Calculated properties

Formula; Symmetry; System; Functional; Remark; Result; expt.
NbW3CN3; Cm; +3% biaxial strain in the (001) plane; PBEsol; -; "density of states within about 0.2 eV of the Fermi energy 0.374 states/eV per atom; elastic strain energy 46.95 meV per atom; avg. in-plane stress (+ = tension) 23.41 GPa"; -
CsGeI2Br; No. 47; (001) biaxial strain, ε_∥ = +2%, ε_⊥ = 0; PBE; without LO-TO splitting; ω_max(Γ) 126 cm-1; -
SiGe; Pmna; -; PW91; without LO-TO splitting; ω_max(Γ) 476 cm-1; Si0.5Ge0.5 (diamond-type random alloy, Fd-3m): highest zone-centre phonon = 490 cm⁻¹ (film, 300 K, Raman scattering)
wurtzite MgTe; -; -; PET-OMAD-S (machine-learned potential); -; V/N 33.3 Å³/atom; volume = 32.42 Å³/atom (diffraction)